1. CuAu (Cmmm): DFT (r2SCAN) mean atomic volume 14 A^3/atom [observed: CuAu (P4/mmm): volume = 14.39 Å³/atom (diffraction)]
2. LiNiVO4 (Pnma): r²SCAN+U mean atomic volume 11 A^3/atom
3. L12 ScAl3 (Pm-3m): DFT (r2SCAN) mean atomic volume 17 A^3/atom
4. CaPt3P (P4/nmm): DFT (PBEsol) mean atomic volume 17 A^3/atom
5. CoRh2 (P-6m2): DFT (r2SCAN) mean atomic volume 13 A^3/atom
6. Pd19Tl5 (P4/mmm): DFT (r2SCAN) mean atomic volume 16 A^3/atom
7. Ba3TiO5 (P4/ncc): r²SCAN+U mean atomic volume 18 A^3/atom
8. Zr8C2N (C2/m): r²SCAN+rVV10 mean atomic volume 18 A^3/atom